monoclinic magnesium zinc antimonide (MgZnSb4) in Pc, temperature: 300; r²SCAN; highest principal lattice thermal conductivity (LTC) at 300 K from an r2SCAN phonon BTE calculation: 5.25 W/(m K); r2SCAN-BTE orientationally averaged lattice thermal conductivity at 300 K in the isotopically pure limit: 4.60 W/(m K); r2SCAN BTE 4ph share of heat-carrying phonon scattering at T = 300 K: 11.3 %; thermal-conductivity-weighted median phonon mean free path at 300 K from r2SCAN BTE calculations: 167.0 nm; lattice thermal conductivity along the a axis at 300 K from the Boltzmann transport equation with r2SCAN: 5.25 W/(m K); b-axis κl at T = 300 K obtained by solving the BTE with the r²SCAN functional: 4.43 W/(m K)
trigonal Fe-Co compound FeCo2 in P-3m1; GGA-PBEsol; phonon contribution to the resistivity at T = 300 K along the best-conducting axis: 4.91 μΩ cm; mean current spin polarization ⟨P⟩ (e-ph scattering only): 80 %; absolute value of the average spin polarisation of the phonon-limited current: 80 %; highest spin polarisation of the phonon-limited conductivity along any direction: 88 %
tetragonal Fe-Co compound Fe3Co2 in I4/mmm; r²SCAN; net magnetization: 2.5 Bohr magnetons per atom
rhombohedral gold iridium sulfide (AuIrS2) in R-3m, temperature: 300; HSE; HSE06 κph(300 K) along the crystallographic c axis from the Peierls–Boltzmann equation: 51.92 W/(m K)
CaHgO2 in R-3m, temperature: 300, grain: 20; r²SCAN; r2SCAN BTE lattice thermal conductivity along c at 300 K: 19.51 W/(m K)
orthorhombic CuAl4As3TeSe in Imm2; r²SCAN; modulus of elasticity in shear: 37 GPa; elastic modulus: 95 GPa
monoclinic potassium sodium aluminum antimonide (KNaAl2Sb8) in P2_1/m, (10-3) facet; r2SCAN+rVV10 (remark: perhaps lowered by a distortion); surface energy per unit area: 0.6 J/m²
rhombohedral (HXe)(BO) in R3m; HSE; calculated band-gap energy: 3.3 eV
monoclinic barium calcium titanium oxide (BaCaTiO4) in P2_1/c; r²SCAN; net magnetization: 0.0 Bohr magnetons per atom
trigonal titanium tin oxide (Ti2SnO6) in P-31m; HSE; average volume per atom: 11 Å^3/atom
hexagonal SnSb2Te4 in P6_3mc, temperature: 600, bands: hse06, carriers: holes, doping: 19; derived from AMSET without the carriers' screening of phonons (r2SCAN's bands fitted to HSE06's, with spin-orbit coupling), and from the phonons' Boltzmann equation (r2SCAN+rVV10); figure of merit zT at 600 K and optimal hole doping, with κl scaled from its 300 K value: 0.59
ScZr3 in Pm-3m; r²SCAN; α²F-weighted log-average phonon energy from r2SCAN: 12.8 meV; defect-free London length λL with the r2SCAN functional: 66 nm; clean-limit coherence length (r2SCAN): 12 nm; Fermi-surface variation of the superconducting energy gap Δ calculated with r2SCAN: 43 %; twice the first moment of the Eliashberg function α²F(ω) in r2SCAN: 276 meV²
rhombohedral As2Te2O9 in R-3c; r²SCAN; density: 5.60 g/cm³; energy relative to competing phases: 28 meV per atom; cohesive energy (E_coh): 3.89 eV per atom
orthorhombic barium hafnium telluride (BaHfTe3) in Pnma; r2SCANh; net magnetization: 0.0 Bohr magnetons per atom
orthorhombic rubidium hafnium oxide (Rb2HfO3) in Cmce; r2SCAN0; calculated band-gap energy: 5.8 eV
KNaP6 in P1; HSE; calculated band-gap energy: 2.4 eV
tetragonal iron gallium nitride (Fe2Ga3N5) in I-4m2, temperature: 300; r²SCAN (remark: without scattering by spins); highest principal lattice thermal conductivity (LTC) at 300 K from an r2SCAN phonon BTE calculation: 114.71 W/(m K); r2SCAN-BTE orientationally averaged lattice thermal conductivity at 300 K in the isotopically pure limit: 115.50 W/(m K); lattice thermal conductivity along the a axis at 300 K from the Boltzmann transport equation with r2SCAN: 114.71 W/(m K); b-axis κl at T = 300 K obtained by solving the BTE with the r²SCAN functional: 114.71 W/(m K); r2SCAN BTE lattice thermal conductivity along c at 300 K: 82.70 W/(m K)
hexagonal molybdenum selenide (MoSe2) in P-6m2; r2SCAN+rVV10; net magnetization: 0.0 Bohr magnetons per atom
monoclinic rubidium niobium oxide (RbNb3O8) in P2_1/m; HSE; average volume per atom: 17 Å^3/atom
monoclinic Cu2HgGeTe3S in Cm; r2SCAN+rVV10; net magnetization: 0.0 Bohr magnetons per atom
tetragonal CuSi2BS6 in I-42d; r2SCAN+rVV10; net magnetization: 0.0 Bohr magnetons per atom
monoclinic gallium sulfide (GaS) in C2/m; HSE06+D3; calculated Eg^dir: 3.00 eV; density: 3.98 g/cm³; vs measured: GaS (P63/mmc): smallest direct gap = 2.92 eV (modulated reflectance at room temperature); GaS (hexagonal (lamellar), P63/mmc): density = 3.86 g/cm³
hexagonal tantalum niobium nitride (TaNbN2) in P-6m2; r²SCAN; degree of current spin polarization (negative when minority-spin dominated): 0.00 %; smallest principal plasma frequency: 0.89 eV; ωp (maximum over directions): 1.18 eV; ρλ product: 170.7 10⁻¹⁶ Ω m²; ρλ along the best axis: 146.4 10⁻¹⁶ Ω m²; resistivity–mean free path product along the least favorable axis: 255.5 10⁻¹⁶ Ω m²
trigonal MgHfTe2Br2 in P-3m1; r2SCAN+D4; net magnetization: 0.0 Bohr magnetons per atom